DFT-r2SCAN gives La5Bi4Sb [Immm] a volume per atom of 36.6 Å³ per atom.
MEAM (force field) predicts that PtV$_{11}$ [Immm] has a volume per atom of 14.0 Å³ per atom.
SevenNet-0 (machine-learned potential) predicts that YLa$_{2}$O$_{3}$ [P$\bar{3}$m1] has a volume per atom of 16.2 Å³ per atom.
DFT-r2SCAN predicts that Al$_{2}$Ga$_{3}$InN$_{4}$P$_{2}$ [C2] has a volume per atom of 14.5 Å³ per atom.
r2SCAN+rVV10 gives Ga2BN3 [Amm2] a volume per atom of 11.5 Å³ per atom.
DFT-HSE06 predicts that Ag4In4Se5S3 [P1] has a volume per atom of 26.9 Å³ per atom.
PET-MAD-S 1.6 (machine-learned potential) predicts that Mo$_{6}$Nb [C2/m] has a volume per atom of 16.0 Å³ per atom.
DFT-PBEsol gives Pd$_{2}$Cs$_{4}$Te$_{3}$Se [Pm] a volume per atom of 35.2 Å³ per atom.
r2SCAN+SOC predicts that Mo$_{2}$W$_{4}$Ta$_{3}$ [P$\bar{3}$m1] has a volume per atom of 16.4 Å³ per atom.
DFT-PBEsol gives CuMgAg$_{2}$Sc$_{4}$ [Amm2] a volume per atom of 19.3 Å³ per atom.
r2SCAN+D3(BJ) gives GaBNP [C2/m] a volume per atom of 13.7 Å³ per atom.
DFT-PBEsol predicts that FeMn3Co2Pt4 [Amm2] (remark: not the ground state) has a volume per atom of 13.3 Å³ per atom.
MACE-MPA-0 (machine-learned potential) gives RhCo$_{5}$Nb$_{6}$ [C2/m] a volume per atom of 14.6 Å³ per atom.
Measurements on Cs2TeCl6 (Fm-3m) find a volume of 31.69 Å³/atom (diffraction). DFT-HSE06 gives vacancy-ordered double perovskite Cs$_{2}$TeCl$_{6}$ [Fm$\bar{3}$m] a volume per atom of 34.3 Å³ per atom.
PET-OMat-S (machine-learned potential) predicts that Pd$_{4}$VTa$_{3}$ [I4mm] has a volume per atom of 16.2 Å³ per atom.
PET-OMAD-S (machine-learned potential) gives SnAgPd$_{4}$ [C2/m] a volume per atom of 15.6 Å³ per atom.
DFT-PBEsol gives Cu$_{10}$NiCo$_{3}$ [C2] a volume per atom of 11.0 Å³ per atom.
MACE-MPA-0 (machine-learned potential) predicts that Sr5Se4Te [I4/m] has a volume per atom of 32.5 Å³ per atom.
DFT-r2SCAN predicts that GaCd$_{3}$ [Cmcm] has a volume per atom of 21.4 Å³ per atom.
DFT-PBEsol predicts that Ni$_{3}$Fe$_{2}$Mn$_{5}$ [Cmmm] has a volume per atom of 11.3 Å³ per atom.
In experiments on RuGdSi (P4/nmm), the volume is 19.11 Å³/atom (diffraction). DFT-PBEsol predicts that RuGdSi [P4/nmm] has a volume per atom of 19.0 Å³ per atom.
EAM (force field) gives Co$_{4}$Fe [P$\bar{3}$m1] a volume per atom of 11.2 Å³ per atom.
DFT-PBEsol predicts that LaY$_{3}$Sb$_{3}$Bi [Immm] has a volume per atom of 30.3 Å³ per atom.
MS1 predicts that BaSrFe2Rh2P4 [C222] has a volume per atom of 18.3 Å³ per atom.
DFT-r2SCAN predicts that VPd5 [Cmmm] has a volume per atom of 14.7 Å³ per atom.
DFT-HSE06 predicts that In$_{2}$Ag$_{4}$SbAsSe$_{8}$ [Cm] has a volume per atom of 28.3 Å³ per atom.
PET-OMat-S (machine-learned potential) gives Ir$_{5}$Mn [P2/m] a volume per atom of 14.2 Å³ per atom.
DFT-r2SCAN predicts that Mg$_{2}$B [P$\bar{3}$m1] has a volume per atom of 15.8 Å³ per atom.
PET-OMat-S (machine-learned potential) gives In$_{2}$ZnSc [Cmcm] a volume per atom of 21.2 Å³ per atom.
DFT-PBEsol predicts that LiNaSeO$_{4}$ [I$\bar{4}$] has a volume per atom of 15.0 Å³ per atom.
r2SCAN+SOC gives TaMoC2 [P2] a volume per atom of 10.9 Å³ per atom.
DFT-PBEsol predicts that Sn$_{2}$CdPd$_{3}$Gd$_{3}$ [Amm2] has a volume per atom of 21.4 Å³ per atom.